Benchmark for NaBa4Al2B8O18Br3 (P42nm)

Volume. Calculations give 14.09 Å³/atom with r2SCAN0 and 14.28 Å³/atom with r2SCAN meta-GGA. In the lab it is 13.98 Å³/atom (296 K, diffraction).